Calculated properties

When trigonal Zn₆S₃Te₂Se (P31m, trigonal) is calculated with PET-OMAD-S (machine-learned potential), the VRH shear modulus G is 27.65 GPa, the Hill-averaged Young's modulus is 72.15 GPa, the single-crystal elastic constant C11 is 102.3 GPa, the single-crystal elastic constant C12 is 44.97 GPa, the single-crystal elastic constant C13 is 35.07 GPa and the single-crystal elastic constant C33 is 118.7 GPa. When trigonal Ga₂AlSb₂As (P3m1, trigonal) is calculated with PBE, the VRH shear modulus G is 30.53 GPa, the Hill-averaged Young's modulus is 76.17 GPa, the single-crystal elastic constant C11 is 94.56 GPa, the single-crystal elastic constant C12 is 32.25 GPa, the single-crystal elastic constant C13 is 23.52 GPa and the single-crystal elastic constant C33 is 105.0 GPa. We ran PET-OMat-S (machine-learned potential) on orthorhombic Co₂Ni₂Si₇Ge (Fmm2, orthorhombic) and found that its VRH shear modulus G is 45.88 GPa and its Hill-averaged Young's modulus is 124.7 GPa. When rhombohedral BiSb₃SeTe₅ (R3m, rhombohedral) is calculated with MACE-MPA-0+D3(BJ) (machine-learned potential), the VRH shear modulus G is 17.33 GPa, the Hill-averaged Young's modulus is 44.85 GPa, the single-crystal elastic constant C11 is 66.85 GPa, the single-crystal elastic constant C12 is 22.71 GPa, the single-crystal elastic constant C13 is 28.02 GPa and the single-crystal elastic constant C33 is 41.55 GPa. When tausonite (strontium titanate) is calculated with LAK, the VRH shear modulus G is 111.8 GPa, the Hill-averaged Young's modulus is 277.5 GPa, the single-crystal elastic constant C11 is 333.7 GPa, the single-crystal elastic constant C12 is 101.4 GPa and the single-crystal elastic constant C44 is 108.9 GPa. Experiment gives SrTiO3 (Pm-3m) a shear modulus of 115 GPa, a Young's modulus of 267 GPa, a C11 of 316 GPa (cubic perovskite), a C12 of 102 GPa (cubic, single crystal, 298 K) and a C44 of 121.5 GPa (single crystal, 300 K). We ran PET-OMAD-S (machine-learned potential) on rhombohedral ordered Cs₀.₅K₀.₅I (R3̄m, rhombohedral) (at 2 GPa) and found that its VRH shear modulus G is 5.76 GPa, its Hill-averaged Young's modulus is 15.78 GPa, its single-crystal elastic constant C11 is 27.49 GPa, its single-crystal elastic constant C12 is 11.77 GPa, its single-crystal elastic constant C13 is 20.01 GPa and its single-crystal elastic constant C33 is 25.32 GPa. We ran MEAM (force field) on rhombohedral Fe₂CoMn (R3̄m, rhombohedral) and found that its VRH shear modulus G is 53.43 GPa, its Hill-averaged Young's modulus is 145.6 GPa, its single-crystal elastic constant C11 is 263.8 GPa, its single-crystal elastic constant C12 is 134.5 GPa, its single-crystal elastic constant C13 is 121.5 GPa and its single-crystal elastic constant C33 is 304.1 GPa. When cubic HfS₂O₆ (Pa3̄, cubic) is calculated with MACE-MPA-0 (machine-learned potential), the VRH shear modulus G is 18.89 GPa, the Hill-averaged Young's modulus is 50.99 GPa, the single-crystal elastic constant C11 is 72.13 GPa, the single-crystal elastic constant C12 is 48.59 GPa and the single-crystal elastic constant C44 is 25.94 GPa.